First-principles data

formula & symmetry & case & theory & remark & theoretical energy band gap [eV] & expt. \\
\hline
ordered InAs$_{0.8}$Sb$_{0.2}$ & R3m, #160 & pressure: 2 GPa & r2SCAN & - & 0.0 & - \\
Mg$_2$NbO$_3$ & C2/m, #12 & using the Mg$_2$VO$_3$ cell parameters & HSE12 & doubtful: a missing or small moment may come from starting with too little spin, or none & 0.0 & - \\
χ-WCo$_3$ & - & (0001) plane strained biaxially by -3% & HSE06 & - & 0.0 & - \\
InGaO$_3$ & Cmc2$_1$, #36 & under uniaxial strain of -0.75% in the [100] direction & rVV10 & - & 1.2 & unstrained InGaO3 (β-Ga2O3 type, C2/m): band gap 3.3 eV (approximate) \\
Ti$_2$Pt$_2$SiGe & P$\bar{4}$m2, #115 & - & HSE06 & - & 1.7 & - \\
RbKAu$_2$SeS & Amm2, #38 & ε$_{biax}$ = +1% in the (001) plane, all other strains zero & TPSSh & - & 2.7 & - \\
In3AlN3P & Cm & - & revTPSS & - & 0.3 & - \\
KBa$_2$O$_6$At & R$\bar{3}$, #148 & - & HISS & - & 4.3 & - \\
BaMg$_2$P$_2$ & I4/mmm, #139 & - & r2SCAN & - & 1.1 & - \\
MgCd$_2$ZnS$_2$O$_2$ & Pm, #6 & - & PBEsol & - & 1.0 & - \\
SrMgCu$_2$Ge$_2$ & P$\bar{3}$m1, #164 & using the SrMgZn$_2$Ge$_2$ cell parameters & MS0 & - & 0.0 & - \\
Mg2ZnCdHf2O8 & Imm2 & on the lattice of Mg2ZnCdPt2O8 & HSE06 & - & 4.9 & - \\
Ir$_3$Sn$_2$Pb & R32, #155 & - & HSE12 & - & 0.0 & - \\
niobium dioxide fluoride & Cc, #9 & - & HSE06+D3(BJ) & - & 3.9 & NbO2F (alloy, Pm-3m): band gap 3.2 eV \\
PtIrSi & P4/nmm, #129 & using the PtNiSi cell parameters & HISS+SOC & - & 0.0 & - \\
N2S3O2 & C2/c & at 4 GPa & HSE06+D3(BJ) & - & 2.0 & - \\
Hf$_2$CuAg & Cmm2, #35 & - & PBEsol & - & 0.0 & - \\
2H-tungsten(IV) selenide & - & under uniaxial strain of -2% in the [0001] direction & r2SCAN+rVV10 & - & 1.0 & unstrained WSe2 (layer-type, P63/mmc): band gap 1.2 eV \\
SbSO & I4/mmm, #139 & under uniaxial strain of -2% in the [110] direction & PBEsol & - & 0.0 & - \\
BeHgGeS4 & I-4 & on the lattice of BeHgGeSe4 & HSE06 & - & 2.1 & - \\
Zn4S3Se & P-4m2 & at 16 GPa & DD-r2SCANH+SOC & - & 4.0 & - \\
Ga$_7$P$_3$As$_2$Sb$_2$ & R3m, #160 & - & HSE06 & - & 0.3 & - \\
Rb2NaAgTiS4 & C222 & - & DD-r2SCANH & - & 3.9 & - \\
Co$_2$HfSi$_2$ & Fmmm, #69 & - & HSE06 & - & 0.0 & - \\
HfTiN$_2$S & I4mm, #107 & ε$_{biax}$ = +1% in the (001) plane, all other strains zero & HSE06 & - & 1.7 & - \\
InSbTe$_2$Se & P2$_1$/m, #11 & - & SCAN+rVV10 & - & 0.0 & - \\
Cs$_2$AgAuTiS$_4$ & C222, #21 & - & HISS+SOC & - & 2.4 & - \\
RuZr & R-3m & - & LDA & - & 0.0 & - \\
MnFe$_2$In & Fm$\bar{3}$m, #225 & - & HSE06 & not the ground state & 0.0 & - \\
CaAuBi & P6$_3$mc, #186 & - & PBEsol & - & 0.0 & - \\
Au3Sn2Pb & R32 & - & PBEsol & - & 0.0 & - \\
SrCdSbH & P3m1 & on the lattice of SrZnSbH & r2SCAN & - & 1.4 & - \\